DFT results

orthorhombic TaWSn₂S₈ (#25) / r²SCAN+D3(BJ) / D_calc: 5.571 g/cm^3 / mean nearest-neighbor separation: 2.469 angstrom / a: 3.418 angstrom / b-axis lattice constant: 12.06 angstrom / lattice parameter c: 6.210 angstrom / ⟨d_NN⟩ (W site, 6-fold coordination): 2.421 angstrom
orthorhombic W₂MoReS₈ (#25) / GFN1-xTB (tight binding) (remark: doubtful: it relaxed to a cell whose proportions differ from the given one's by over 8%) / V/N: 17 Å^3/atom
Sn4S2SeTe (Pm), -1.5% biaxial strain in the (001) plane, other dimensions held / LDA (remark: doubtful: the gap is so narrow that the bands may be crossed or inverted) / calculated energy gap: 0.0 eV
orthorhombic TaNb₄CN₄ (#38), [010]–[100] shear strain: +1.5% / PET-OMAD-S (machine-learned potential) / strain-induced change in total energy: 1.307 meV atom⁻¹ / shearing stress (τ): 2.557 GPa
monoclinic Sc₂TaNbO₈ (#3), [010]–[100] shear strain: +4.5% / HSE06 / calculated energy gap: 5.3 eV
hexagonal manganese diboride (MnB₂) (#191), -1.2% equibiaxial strain in (112̄0) / PBE (remark: not the ground state) / DOS within ~0.2 eV of E_F: 0.308 states/eV per atom / average v_F: 4.950 10⁵ m/s / degree of spin polarisation around E_F: 0.50 % / largest on-site spin moment: 1.663 μ_B / strain-induced change in total energy: 3.670 meV atom⁻¹ / avg. in-plane stress (+ = tension): -6.892 GPa [observed: unstrained MnB2 (P6/mmm): ordered moment 2.6 μB (for Mn, 77 K)]
Sc3BiO6 (R3), +1% uniaxial strain along [0001] / PBE / calculated min. direct gap: 3.144 eV
rhombohedral Hf₃NbC₄ (#166) / rSCAN (remark: doubtful: it includes the strain energy of another functional's geometry) / enthalpy of formation: -1.1 eV atom⁻¹
tetragonal K₂BiNbO₆ (#123) / SevenNet-0 (machine-learned potential) / bulk modulus B: 109 GPa
Hg3ZnCdSeTe4 (Cm), +0.8% biaxial strain in the (010) plane / AM05 / strain-induced change in total energy: 0.948 meV atom⁻¹ / avg. in-plane stress (+ = tension): 0.574 GPa
zincblende magnesium selenide / PBE / aggregate shear-wave velocity V_S: 2.261 km s⁻¹ / Debye temperature derived from elastic moduli: 252.3 K
MoTe2, sheet / revPBE / workfunction: 4.4 eV
monoclinic ordered Sn₀.₅Ge₀.₅ (#12) / PBEsol / min. Sn–1NN distance: 2.841 angstrom / maximum distance from Sn to its first-shell neighbors: 3.619 angstrom
trigonal Ge₅Si (#164), -3% equibiaxial strain in (0001) / PBEsol / strain-induced change in total energy: 23.15 meV atom⁻¹ / avg. in-plane stress (+ = tension): -5.831 GPa
monoclinic SiGeN₂O (#4), +2% equibiaxial strain in (100) / PBE / electron effective mass m*: 0.42 mₑ
W2Ta3 (Fmmm) / r2SCAN / lowest optical-branch frequency at the BZ center (negative for an imaginary mode): 67.98 1/cm
monoclinic Pb₄SSeTe₂ (#12) / LDA / D_calc: 8.552 g/cm^3 / mean nearest-neighbor separation: 3.013 angstrom / a: 14.39 angstrom / b-axis lattice constant: 4.349 angstrom / lattice parameter c: 7.532 angstrom / β (conventional cell): 100.0 deg
trigonal ordered GaTe₀.₅Se₀.₅ (#164) / r²SCAN+D4 / V/N: 28 Å^3/atom
monoclinic ordered W₀.₅Mo₀.₅Te₂ (#6) / rVV10 / calculated energy gap: 0.0 eV
HfTi3O8 (P-4m2), +2.25% shear strain between [110] and [001] / MACE-MPA-0 (machine-learned potential) / shearing stress (τ): 0.992 GPa
IrCo2CuAl2 (P-4m2) / PBEsol (remark: not the ground state; doubtful) / DOS within ~0.2 eV of E_F: 0.966 states/eV per atom
Ag5LiF6 (P-3m1), -3% biaxial strain in the (0001) plane / PBE / lattice strain perpendicular to the (0001) planes: 2.502 %
SnSi7C8 (P3m1) / PET-OMat-S (machine-learned potential) / lowest optical-branch frequency at the BZ center (negative for an imaginary mode): 69.44 1/cm
monoclinic Cd₂MnZnTe₄ (#8) / PBEsol / min. Mn–1NN distance: 2.673 angstrom / maximum distance from Mn to its first-shell neighbors: 2.717 angstrom
C (Fd-3m) / LDA (remark: without LO-TO splitting) / highest optical phonon frequency at Γ: 1332 1/cm [observed: highest zone-centre phonon 1332 cm⁻¹ (diamond, single crystal, T2g, Raman)]
orthorhombic Cu₂FeGeS₄ (#42), [010]–[001] shear strain: +4.5% / mBJ / magnetization M: 0.0 μB/atom
hexagonal Li₂Fe₃TeO₈ (#186) / PBE / magnetization M: 0.9 μB/atom
W3Mo5N8 (P3m1), +2.4% uniaxial strain along [0001] / r2SCAN / V/N: 10 Å^3/atom
orthorhombic W₃GeSi₅ (#42) / r2SCAN (remark: doubtful: it includes the strain energy of another functional's geometry) / enthalpy of formation: -0.2 eV atom⁻¹
hexagonal CoCu (#187) / PET-OMat-S (machine-learned potential) / bulk modulus B: 171 GPa
rhombohedral ordered Ga₀.₅Al₁.₅O₃ (#155) / PBEsol / D_calc: 4.622 g/cm^3 / mean nearest-neighbor separation: 1.880 angstrom / a: 4.835 angstrom / lattice parameter c: 26.27 angstrom
orthorhombic chromium diantimonide (CrSb₂) (#43) / r2SCAN / DOS within ~0.4 eV of E_F: 0.255 states/eV per atom / largest on-site spin moment: 3.110 μ_B [observed: CrSb2 (marcasite, Pnnm): ordered moment 1.94 μB (for Cr, neutron diffraction)]